Computed values

| Formula | Space group | System | Functional | Mean atomic volume [A^3/atom] | observed |
|---|---|---|---|---|---|
| SiO2 | P3221 | at 9 GPa | PBE | 11 | SiO2 (P3221) at ambient pressure: volume 12.55 Å³/atom (diffraction) |